Simulation summary

According to r2SCAN, TaMo (Cmmm) has a density of states within about 0.2 eV of the Fermi energy of 0.688 states/eV per atom, an average Fermi velocity of 6.769 10⁵ m/s, an isotropically averaged Drude plasma energy of 7.900 eV and a direction-averaged resistivity scaling figure of merit (ρ$_{0λ}$) of 6.412 10⁻¹⁶ Ω m². At the r2SCAN level, Al$_2$RhIr (P3m1, No. 156) shows a Debye temperature (elastic) of 362.1 K. According to PBE, rock-salt BaSe (Fm-3m) has a bulk modulus B of 36 GPa. As measured, BaSe (Fm-3m) has a bulk modulus of 41.5 GPa. According to HSE06+D3(BJ), rutile SnO$_2$ (P4$_2$/mnm, No. 136) (-3% (001) biaxial strain) has a calculated E$_{gap}$ of 3.07 eV. Experiment gives unstrained SnO2 (rutile, P42/mnm) a band gap of 3.7 eV (0 K). According to PET-OMAD-S (machine-learned potential), layered LiCoO2 (R-3m) (-1.5% biaxial strain in the (0001) plane) has an E$_{strain}$ of 5.202 meV atom⁻¹ and an avg. in-plane stress (+ = tension) of -7.214 GPa. At the PBEsol level, ZnKAs (P6$_3$/mmc, No. 194) ([0001] axis strained uniaxially by +1%) shows a lowest zone-center optical phonon frequency (negative if imaginary) of 42.94 cm⁻¹, a lattice thermal conductivity at 300 K, averaged over x, y and z of 2.955 W/m-K, a κ$_L$ (⊥ c, 300 K) of 3.918 W/m-K, a c-axis lattice thermal conductivity at 300 K of 1.030 W/m-K and a directionally averaged lattice thermal conductivity at 300 K without isotope scattering of 2.989 W/m-K. According to GW (G0W0 from PBE), TaKO$_3$ (Pm-3m, No. 221) has a calculated E$_{gap}$ of 3.27 eV. In experiments on it, the band gap is 3.5 eV (perovskite). At the PBEsol level, fluorite-type LaH$_2$ (Fm-3m, No. 225) shows a density of states within about 0.2 eV of the Fermi energy of 0.318 states/eV per atom, an average Fermi velocity of 5.070 10⁵ m/s, an isotropically averaged Drude plasma energy of 3.941 eV and a direction-averaged resistivity scaling figure of merit (ρ$_{0λ}$) of 16.75 10⁻¹⁶ Ω m². In experiments on LaH2 (Fm-3m), the plasma energy is 3.88 eV (film, ellipsometry). According to r2SCAN, hcp Zn (+2.4% (0001) biaxial strain) has an E$_{strain}$ of 7.956 meV atom⁻¹ and an avg. in-plane stress (+ = tension) of 2.909 GPa. According to GLLB-SC, AlScN$_2$ (R-3m, No. 166) (+0.8% (0001) biaxial strain) has a CBM effective mass of 0.42 m0. At the PBE+D4 level, w-AlN (+1% (0001) biaxial strain) shows an E$_{strain}$ of 2.836 meV atom⁻¹ and an avg. in-plane stress (+ = tension) of 4.452 GPa. According to PET-MAD-S 1.6 (machine-learned potential), SnCuSc (F-43m, No. 216) has a mean atomic volume of 19.8 Å3/atom. According to PBEsol, perovskite MgCNi$_3$ (+1% (001) biaxial strain) has a mass density of 6.482 g/cm3, a ⟨d$_{NN}$⟩ of 2.046 Å, a shortest bond length from C to its first coordination sphere of 1.874 Å, a longest center-to-vertex distance in the C coordination polyhedron of 1.905 Å and a perpendicular strain ε$_⊥$ along the (001) normal of -0.625 %. According to optB86b-vdW, rock-salt YAs (Fm-3m, No. 225) (-1.5% (001) biaxial strain) has a density of states within about 0.2 eV of the Fermi energy of 0.113 states/eV per atom, an E$_{strain}$ of 7.695 meV atom⁻¹ and an avg. in-plane stress (+ = tension) of -3.495 GPa. According to HSE06@PBE, Ga$_2$SeS (R3m, No. 160) has a calculated E$_{gap}$ of 1.90 eV. At the PET-OMAD-S (machine-learned potential) level, InGaAsP3 (P3m1) shows a stiffness matrix element C44 of 29.39 GPa, a VRH Poisson's ratio of 0.341, a v$_L$ (polycrystal) of 4.585 km s⁻¹, a transverse acoustic velocity v$_T$ in polycrystalline form of 2.251 km s⁻¹ and a Debye temperature (elastic) of 266.8 K. At the PBEsol level, α-Ti (P63/mmc) shows a 300 K lattice-scattering resistivity in the basal plane of 50.23 micro-ohm cm, a c-axis resistivity due to electron-phonon scattering at 300 K of 48.28 micro-ohm cm, an electron-phonon coupling constant λ of 0.610 and a conduction-electron mean free path at 300 K of 2.630 nm. When it is measured, the resistivity is 45.35 μΩ cm (single crystal, in the basal plane, 273 K), the resistivity is 48 μΩ cm (hexagonal, single crystal, along c, 298 K) and the electron–phonon coupling constant is 0.38 (by McMillan's formula, from Tc and Debye temperature, mu* = 0.13). At the LDA level, LiI (Fm-3m, No. 225) (-0.75% (001) biaxial strain) shows a mean atomic volume of 24.4 Å3/atom. Experiment gives unstrained LiI (Fm-3m) a volume of 27.00 Å³/atom (diffraction). At the LDA level, BN (Fmm2, No. 42) (-0.5% (010) biaxial strain) shows a mean atomic volume of 8.7 Å3/atom. In the lab, unstrained BN (F-43m) shows a volume of 5.91 Å³/atom (diffraction). According to PBEsol, magnesite (MgCO$_3$) (R-3c, No. 167) (at 3 GPa) has a length of lattice vector a of 4.621 Å, a cell length c of 14.68 Å, a mass density of 3.095 g/cm3, a ⟨d$_{NN}$⟩ of 1.448 Å, a shortest bond length from C to its first coordination sphere of 1.290 Å and a longest center-to-vertex distance in the C coordination polyhedron of 1.290 Å. Measurements on MgCO3 (R-3c) at ambient pressure find a = 4.643, c = 15.035 Å (X-ray diffraction). Measurements on MgCO3 (magnesite, R-3c) at ambient pressure find a density of 3.037 g/cm³ (given as specific gravity). According to PBE0@PBE, cubic BAs (+3% (001) biaxial strain) has a calculated E$_{gap}$ of 1.82 eV. In the lab, unstrained BAs (zincblende, F-43m) shows a band gap of 1.82 eV. According to PBEsol, AlSb (F-43m) has a polycrystalline shear modulus in the Voigt-Reuss-Hill approximation of 28.74 GPa, a Hill Young's modulus E$_H$ of 73.18 GPa, a stiffness matrix element C11 of 80.38 GPa, a stiffness matrix element C12 of 40.55 GPa and a stiffness matrix element C44 of 36.74 GPa. Measurements on it find a shear modulus of 33 GPa (polycrystal, 298 K), a Young's modulus of 79.4 GPa (zincblende, isotropic polycrystal average), a C11 of 89.4 GPa (ZnS type, single crystal, adiabatic), a C12 of 44.2 GPa (300 K) and a C44 of 41.5 GPa (single crystal, 298 K, adiabatic). At the r2SCAN level, Mo$_2$NbTa (Fm-3m, No. 225) shows a density of states within about 0.2 eV of the Fermi energy of 0.608 states/eV per atom, an average Fermi velocity of 7.613 10⁵ m/s, a polycrystalline shear modulus in the Voigt-Reuss-Hill approximation of 79.15 GPa, a Hill Young's modulus E$_H$ of 213.4 GPa, a stiffness matrix element C11 of 398.9 GPa and a stiffness matrix element C12 of 152.0 GPa. According to PBEsol, ZnGeN$_2$ (R-3m, No. 166) (-3.6% (0001) biaxial strain) has a perpendicular strain ε$_⊥$ along the (0001) normal of 1.640 %. According to PBE, rock-salt NbC (Fm-3m, No. 225) (biaxially strained by +3% in the (001) plane, cell otherwise fixed) has an ab-plane ρ × λ of 7.543 10⁻¹⁶ Ω m², a ρ$_0$ × λ (∥ c) of 7.353 10⁻¹⁶ Ω m², an E$_{strain}$ of 44.15 meV atom⁻¹ and an avg. in-plane stress (+ = tension) of 19.50 GPa. At the PBEsol level, AlIn$_2$Sb$_3$ (P3m1, No. 156) shows a polycrystalline shear modulus in the Voigt-Reuss-Hill approximation of 23.15 GPa, a Hill Young's modulus E$_H$ of 59.52 GPa, a stiffness matrix element C11 of 81.25 GPa, a stiffness matrix element C12 of 31.09 GPa, a stiffness matrix element C13 of 26.08 GPa and a stiffness matrix element C33 of 86.89 GPa. According to PBEsol, AlGa$_2$As$_3$ (I-4m2, No. 119) has a lowest zone-center optical phonon frequency (negative if imaginary) of 71.68 cm⁻¹, a lattice thermal conductivity at 300 K, averaged over x, y and z of 29.43 W/m-K, a κ$_L$ (⊥ c, 300 K) of 32.53 W/m-K and a directionally averaged lattice thermal conductivity at 300 K without isotope scattering of 29.84 W/m-K. According to HSE06@PBE, rock-salt SrTe (Fm-3m) (+0.8% biaxial strain in the (001) plane) has a calculated E$_{gap}$ of 2.43 eV. When unstrained SrTe (Fm-3m) is measured, the smallest direct gap is 3.6 eV (optical spectroscopy). At the r2SCAN+D3(BJ) level, SnCsP (P4/nmm, No. 129) (remark: doubtful: it includes the strain energy of another functional's geometry) shows a formation enthalpy of -0.10 eV per atom. According to PBEsol, zinc-blende CdSe (F-43m, No. 216) ([001] axis strained uniaxially by -0.8%) has a hole conductivity effective mass (directional harmonic mean) of 0.120 m0, a polycrystalline shear modulus in the Voigt-Reuss-Hill approximation of 15.31 GPa, a Hill Young's modulus E$_H$ of 41.86 GPa, an E$_{strain}$ of 0.148 meV atom⁻¹ and a uniaxial tensile stress (negative in compression) of -0.165 GPa. In the lab, CdSe (F-43m) shows a Young's modulus of 53 GPa (film, on GaSb (211)B substrate, nanoindentation). In the lab, unstrained CdSe (P63mc) shows a hole mass of 0.6 m_e (density-of-states) and a shear modulus of 15.3 GPa. At the PBEsol level, Al$_3$Pt$_2$ (P-3m1, No. 164) (biaxially strained by +3% in the (0001) plane, cell otherwise fixed) shows a ⟨d$_{NN}$⟩ of 2.542 Å, a shortest bond length from Al to its first coordination sphere of 2.518 Å and a longest center-to-vertex distance in the Al coordination polyhedron of 3.093 Å. At the r2SCAN level, LiAlSi (P4/nmm) shows a mean atomic volume of 17.8 Å3/atom. Measurements on LiAlSi (F-43m) find a volume of 17.38 Å³/atom (diffraction).